Calculations on TiSF2 in P4/mmm (on the lattice of HfSF2) with r2SCAN (remark: doubtful) yield a C11 of 115.2 GPa and a VRH Poisson's ratio of 0.144.
When unstrained CaWO4 (I41/a) is measured, the volume is 13.04 Å³/atom (298 K, diffraction). With PBE, we obtain for CaWO4 in I41/a (-3% biaxial strain in the (001) plane) an average volume per atom of 13.1 Å³/atom.
Calculations on KLiTa₂O₆ in R32 (at p = 4.5 GPa) with PBEsol yield a relative change in volume ΔV/V_0 of -3.105 %.
Calculations on Zr₆CN₅ in C2/m with PBEsol yield a density of states N(E) averaged over approximately E_F ± 0.4 eV of 0.281 states/eV per atom.
Measurements on unstrained In0.5Ga0.5P (CuPt-ordered, R3m) find a band gap of 1.8 eV (298 K, spontaneously ordered sample, approximate value). Calculations on ordered In₀.₅Ga₀.₅P in R3m (lattice parameters set to InGaAs₂ values) with HSEsol yield a calculated band-gap energy of 0.84 eV.
With PBE, we obtain for MnCoTe in F-43m an average volume per atom of 16.7 Å³/atom.
With r2SCAN, we obtain for ordered Hf₀.₂₅Ti₀.₇₅O₂ in Cmmm (-1% uniaxial deformation along [100]) a calculated smallest direct gap of 2.427 eV.
Calculations on Sr₂HfTiO₆ in I4/m (-1.5% (001) biaxial strain, out-of-plane dimension fixed) with PBEsol yield a mean distance to the closest neighbouring atom of 2.077 Å, a shortest O nearest-neighbour distance of 1.937 Å and a maximum first-shell bond length around oxygen of 2.065 Å.
Calculations on ordered Cd₀.₅Hg₀.₅Te in P4̄m2 (+2% (100) biaxial strain, out-of-plane dimension fixed) with PBEsol (remark: without LO-TO splitting) yield a highest optical phonon frequency at Γ of 136 cm^-1.
Calculations on SrCdS2O8 in Amm2 with PBE0@PBE yield a calculated band-gap energy of 5.77 eV.
With r2SCAN, we obtain for Pb₃Zr₂TiO₉ in Pm (under biaxial strain of +1.6% in the (010) plane) an average volume per atom of 14.4 Å³/atom.
With PBEsol, we obtain for HfSiC₂ in R3m (remark: doubtful) a static k value of 17.0.